DFT results

formula  space group  system  theory  remark  theoretical electronic band gap [eV]  expt.
monoclinic InSe  -  -  G0W0 with spin-orbit coupling  -  1.7  InSe (R3m): band gap = 1.35 eV (at an unstated temperature, from exciton peaks in transmission)
LaSc<sub>2</sub>N<sub>3</sub>  P6<sub>3</sub>/mmc  -  DFT-r2SCAN  -  0.0  -
Ba<sub>4</sub>Bi<sub>2</sub>O<sub>9</sub>  P2<sub>1</sub>/c  -  DFT-HSE06  -  1.6  -
TiNiH<sub>3</sub>  Cmcm  -  DFT-r2SCAN  -  0.0  -
LiSc2O3  Cmcm  -  r2SCANh  -  0.0  -
Sr<sub>2</sub>Cu<sub>3</sub>Co<sub>2</sub>N<sub>3</sub>  Pmmm  -  DFT-r2SCAN  -  0.0  -
CdI2-type CoBr<sub>2</sub>  -  -  DFT-HSE06  -  3.5  CoBr2 (P-3m1): band gap = 3.0 eV (film, 1 layer, scanning tunnelling spectroscopy)
BaFe<sub>2</sub>S<sub>4</sub>  P4/nbm  -  DFT-HSE06  -  2.5  -
Ca<sub>3</sub>ZrO<sub>5</sub>  Pnma  -  DFT-r2SCAN  -  3.9  -
Cs<sub>4</sub>WS<sub>5</sub>  P2<sub>1</sub>/m  -  DFT-HSE06  -  1.1  -
BaSe<sub>2</sub>S  Cmm2  -  G0W0 with spin-orbit coupling  -  2.5  -
Al2RuO5  C2/c  -  DFT-r2SCAN  -  0.0  -
K3LiGe4  Pnma  -  DFT-HSE06  -  1.7  -
Fr<sub>2</sub>InCmCl<sub>6</sub>  Fm-3m  -  HSEsol  -  3.7  -
Zn3AlCrN4  Pmn21  -  DFT-r2SCAN  -  0.0  -
CoScVS<sub>4</sub>  P4<sub>1</sub>22  -  r2SCAN+rVV10  -  0.3  -
La2AgTiO6  P21/c  -  DFT-HSE06  -  1.4  -
Al<sub>2</sub>Sn<sub>3</sub>N<sub>4</sub>  Pm  -  r2SCAN+rVV10  -  0.0  -
CaMgCu<sub>2</sub>As<sub>2</sub>  R-3m  -  DFT-HSE06  -  0.3  -
YAl3Te6  P2/m  no spin  r2SCAN+rVV10  -  1.1  -
Ca<sub>4</sub>HfAs<sub>4</sub>  C2/c  -  r2SCAN+rVV10  -  0.7  -
Sb2TeSe2  R3m  -  r2SCAN+rVV10  -  0.6  -
K<sub>4</sub>(SeS)(CO<sub>3</sub>)  P3m1  -  an optimally tuned hybrid with spin-orbit coupling  -  4.9  -
P<sub>3</sub>O<sub>7</sub>  Pnma  -  DFT-HSE06  -  6.4  -
CsCl-type CoSi  -  -  r2SCAN+rVV10  -  0.0  -
Sr<sub>2</sub>YbTaO<sub>6</sub>  P2<sub>1</sub>/c  -  DFT-HSE06  -  5.2  -
CuAu-type CuGaSe<sub>2</sub>  -  -  DFT-HSE06  -  0.9  CuGaSe2 (chalcopyrite, I-42d): band gap = 1.67 eV (direct)
Ge<sub>2</sub>MoO<sub>7</sub>  C2  -  DFT-HSE06  -  3.7  -
AgInS<sub>2</sub>  R-3m  -  r2SCANh  -  1.0  AgInS2 (chalcopyrite, I-42d): band gap = 1.9 eV
NaHgAs  P4/nmm  -  DFT-r2SCAN  -  0.0  -
Mg<sub>3</sub>GeO<sub>5</sub>  C2/m  -  DFT-r2SCAN  -  4.0  -
NaCl-type MgPo  -  -  DFT-HSE06  without spin-orbit coupling  0.5  -